Computed values

Compound; Symmetry; Theory; Mean atomic volume [Å³ per atom]; experimental value
Nb3Ta4; R-3m; r2SCAN meta-GGA; 18.0; -
GaRh6Zn5; Cmmm; r2SCAN meta-GGA; 13.3; -
CoHfV; Amm2; r2SCAN meta-GGA; 14.8; -
FrCuUSe3; Cmcm; r²SCAN+rVV10; 29.7; -
AlCV2; R-3m; r2SCAN meta-GGA; 12.1; -
Ba6In2O; P21/c; r2SCAN meta-GGA; 40.2; -
BaB2S4; R-3c; r²SCAN+rVV10; 24.0; BaB2S4 (Cc): volume 20.99 Å³/atom (diffraction)
Ir4NiW5; P4/mmm; r2SCAN meta-GGA; 14.6; -
HoO4Rb2Y; P-3m1; r2SCAN meta-GGA; 16.9; -
InV(BF4)F2; P1; r²SCAN+U+rVV10; 15.6; -
Li5AsS4Br2; Amm2; r2SCAN meta-GGA; 20.5; -
Cd3(CO3)(SeO3)(OH)2; Pnma; r²SCAN+rVV10; 11.7; volume 11.92 Å³/atom (diffraction)
Ag2OF2; C2/m; r2SCAN meta-GGA; 15.5; -
GeN2Y3; P63/mmc; r2SCAN meta-GGA; 17.6; -
Cu3Sc2Zr; Cmmm; r2SCAN meta-GGA; 17.1; -
Al4FeRhY2; Amm2; r2SCAN meta-GGA; 18.6; -
Au2GaTa2Se4; P3m1; r²SCAN+rVV10; 20.8; -
Ga6PdSr; P4/mmm; r2SCAN meta-GGA; 19.4; -
Ca11Sb10; I4/mmm; r²SCAN+rVV10; 29.4; -
Na4PaNp3Se8; R-3m; r²SCAN+rVV10; 26.2; -
F12Rb4TlZn3; Im-3m; r2SCAN meta-GGA; 15.4; -
As2Ni4Yb; P42/mnm; r2SCAN meta-GGA; 13.7; -
EuGe2O7Y; C2; r2SCAN meta-GGA; 14.4; -
Sc3Se2; Pnma; r2SCAN meta-GGA; 20.0; -